## tetragonal PbSrCl₄ in P4/mmm, tetragonal
rSCAN results
computed band gap: 3.68 eV

## rhombohedral GaBP₂ in R3m, rhombohedral
rev-vdW-DF2 results
computed band gap: 0.47 eV

## CaAl4As4Se in R3m
evGW0@r2SCAN results
computed band gap: 2.27 eV

## trigonal IrOCl in P3m1, trigonal
DD-PBE0 results
computed band gap: 1.91 eV

## Ni4TeS3 in Pm, -0.75% uniaxial strain along [100]
optB88-vdW results
computed band gap: 0.00 eV

## tetragonal TaKAs₂ in I4̄2d, tetragonal, biaxially strained by -0.8% in the (001) plane
HSE results
computed band gap: 0.96 eV

## monoclinic Y₂GaScInN₅ in Cm, monoclinic
HISS results
computed band gap: 3.14 eV

## Ba4Si2Se7S in Pm
HSE results
computed band gap: 3.34 eV

## Pb3CdSTe3 in R3m
HSE results
computed band gap: 0.93 eV

## trigonal NbHf₂C₃ in P3̄m1, trigonal
HSE results
computed band gap: 0.00 eV

## tetragonal ordered Ba₀.₅Sr₀.₅Te in P4/mmm, tetragonal, uniaxially strained by -1% along [001]
M06 results
computed band gap: 2.98 eV

## trigonal In₃N₂P in P3m1, trigonal, uniaxially strained by +1% along [112̄0]
GGA-PBEsol results
computed band gap: 0.00 eV

## tetragonal WNbTa₂Ge₂Si₆ in I4mm, tetragonal
LDA results
computed band gap: 0.00 eV

## rhombohedral SnAl₂BaO₆ in R3̄, rhombohedral
HSE results
computed band gap: 5.24 eV

## trigonal ordered Ga₀.₅Al₀.₅Te₀.₁₂₅Se₀.₈₇₅ in P3m1, trigonal, +2% strain along the [112̄0] axis, no transverse cell relaxation
HSE06+D3(BJ) results
computed band gap: 1.19 eV

## trigonal Ca₂SrF₆ in P3̄1m, trigonal, biaxially strained by +1.6% in the (0001) plane
GLLB-SC results
computed band gap: 12.66 eV

## ilmenite-type ZnSiO3 in R-3, at 5 GPa
HSE results
computed band gap: 6.23 eV

## Ca2FeAgO6 in R-3
PBEsol+SOC results
computed band gap: 0.00 eV

## TeO3 in R-3c, +2.4% biaxial strain in the (0001) plane
MN12-SX results
computed band gap: 3.08 eV
experiment: unstrained TeO3 (R-3c): band gap 3.1 eV (reanalysis of a published diffuse reflectance spectrum)

## monoclinic InCdCsBr₂Cl₄ in C2, monoclinic
DD-r2SCANH results
computed band gap: 6.43 eV

## tetragonal GaBiAg₂Te₄ in I4̄, tetragonal
EV93 results
computed band gap: 0.91 eV

## monoclinic ordered Mg₀.₄Cd₀.₄Hg₀.₂Se₀.₂Te₀.₈ in Cm, monoclinic
HSE results
computed band gap: 1.59 eV

## Ga6AsSb5 in P3m1
TASK results
remark: doubtful: so small a gap may close between the k-points
computed band gap: 0.07 eV

## NaBaLaI6 in P3
GGA-PBEsol results
computed band gap: 2.34 eV

## tetragonal AlGaBaSe₄ in P4/nbm, tetragonal, ε_biax = +1.5% in the (001) plane, all other strains zero
HSE results
computed band gap: 2.92 eV

## monoclinic BiVO₄
M06-SX results
computed band gap: 3.94 eV

## orthorhombic ordered MgS₀.₂₅Se₀.₇₅ in Pmmm, orthorhombic
GGA-PBEsol results
computed band gap: 1.76 eV

## beta-Ga₂O₃, biaxially strained by +1.5% in the (010) plane
mBEEF results
computed band gap: 2.73 eV
experiment: unstrained Ga2O3 (monoclinic, C2/m): band gap 4.9 eV

## trigonal PtSn₂SSe₅ in P3m1, trigonal, 4 GPa
HSE results
computed band gap: 0.33 eV

## trigonal ordered In₀.₅Al₀.₅P in P3m1, trigonal, uniaxially strained by -0.75% along [0001]
GW (G0W0@r2SCAN) results
computed band gap: 2.34 eV
experiment: In0.5Al0.5P (alloy, F-43m): smallest direct gap 2.69 eV (film, 5 K)

## rhombohedral ordered Mg₀.₆Zn₀.₄O in R3̄m, rhombohedral
GW (G0W0@r2SCAN) results
computed band gap: 5.28 eV

## rhombohedral BN, 1.5 GPa
HSE results
computed band gap: 5.30 eV
experiment: BN (3-layer polytype, R3m) at ambient pressure: optical gap 5.95 eV (8 K, micro-photoluminescence)